Computed values

formula, space group, case, measured, method, remark, result
Fe4Co2AgAu, Pmmm, 1 + 1 superlattice, -, EAM (force field), doubtful: it relaxed to a cell whose proportions differ from the given one's by over 8%, bulk modulus 136 GPa
K₂PtC₂, "P-3m1, no. 164", -, "a = 5.123 Å (298 K, neutron powder diffraction)", r²SCAN, -, density 4.155 g/cm³; mean distance to the nearest neighbour 2.105 Å; lattice constant a 5.137 Å; lattice constant c 5.198 Å; mean distance from K to its 9 nearest neighbours 3.258 Å